Calculated properties

CuCdZnO3 (space group P-3m1); PBEsol+SOC; D(E) averaged from about 0.4 eV below to about 0.4 eV above E_F: 0.414 states/eV per atom; largest on-site spin moment: 0.561 μB; largest orbital moment magnitude on any atom: 0.075 μB
ZnIn4Sb4S (space group R3m); HSE06; atomic volume: 32.4 A^3/atom
Zr2VAl3 (space group R-3m), uniaxial strain ε = -2.4% along [0001]; HSE12s (remark: doubtful); strain energy per atom: 7.405 meV atom⁻¹; uniaxial stress (+ tensile, − compressive): -5.664 GPa
AuBiW2O8 (space group P-1); HSE06; atomic volume: 14.0 A^3/atom
Mo4IrPt3 (space group Amm2); r2SCAN; bulk resistivity at room temperature: 16.4 micro-ohm cm
B2 KH, (001) biaxial strain, ε = -1.2%; PBE0; atomic volume: 19.0 A^3/atom [experimental value: unstrained KH (Fm-3m): volume 23.15 Å³/atom (diffraction)]
TiNb5N3 (space group Cm); optB88-vdW; D(E) averaged from about 0.2 eV below to about 0.2 eV above E_F: 0.351 states/eV per atom
Y2ScGaN (space group P4/mmm); OFR2; D(E) averaged from about 0.2 eV below to about 0.2 eV above E_F: 0.434 states/eV per atom
Zr2NbCo2 (space group Immm); r2SCAN; atomic volume: 16.8 A^3/atom
BaMgTe2 (space group R-3m); WC; electron band mass: 0.39 m0
hexagonal beta-CuCNS; PBEsol; atomic volume: 16.6 A^3/atom [experimental value: CuCNS (Pbca): volume 16.53 Å³/atom (diffraction)]
CaHg3F8 (space group Pm-3m); LDA; shear modulus (VRH average): 29.86 GPa; VRH-averaged elastic modulus E: 82.59 GPa; highest Γ-point phonon frequency of the simulation cell: 396.5 1/cm; energy relative to the composition-weighted average of CaF2 and HgF2 in their Fm-3m forms: -4.162 meV atom⁻¹; Poisson's ratio (Voigt–Reuss–Hill average): 0.383; isotropic aggregate V_P: 4.382 km s⁻¹
TiTaCu (space group P4/nmm); EAM (force field) (remark: without LO-TO splitting); highest Γ-point phonon frequency: 243 1/cm
SrS2 (space group Immm), on the lattice of BaS2; LDA; computed smallest valence-to-conduction band gap at the same k-point: 1.537 eV
LaHgO6I (space group P312); r2SCAN; lowest optical-branch frequency at the BZ center (negative for an imaginary mode): -29.64 1/cm; mean high-frequency relative permittivity: 4.014; polarization-averaged long-wavelength refractive index: 2.004; signed birefringence (n_ε − n_ω): -0.139
Cd5S2Se3 (space group R3m); TM; atomic volume: 27.1 A^3/atom
LaPdCuZn (space group R3m); HSE06; incompressibility: 73 GPa
C2Si3 (space group Cm); r2SCAN; average C-site bond length (4 nearest neighbors): 1.753 Å
La2CoSn (space group R3m); HSE06; heat of formation: -0.18 eV/atom
TiPtSi (space group F-43m); PBEsol on HSE06 bands + SOC; spherically averaged electron mobility μ_n (300 K): 233.4 cm²/Vs; one-third of the trace of the hole mobility tensor at room temperature: 64.91 cm²/Vs
Y2NiZn (space group Fm-3m); r2SCAN; lattice parameter along the a axis: 6.930 Å; theoretical density: 6.026 g cm⁻³; mean NN distance: 3.001 Å
Al2In3P4Sb (space group R3m); PBEsol; heat of formation: -0.24 eV/atom
ScNbCo4 (space group F-43m), (110) biaxial strain, ε = +2%; r2SCAN; theoretical density: 7.993 g cm⁻³; mean NN distance: 2.492 Å; minimum first-shell distance around Nb: 2.761 Å; d_max from Nb to its first coordination shell: 2.951 Å; ε_⊥ (normal to the (110) plane): -1.557 %
delafossite YCuO2 (space group R-3m), (0001) biaxial strain, ε = +0.8%; GLLB-SC; computed smallest valence-to-conduction band gap at the same k-point: 5.338 eV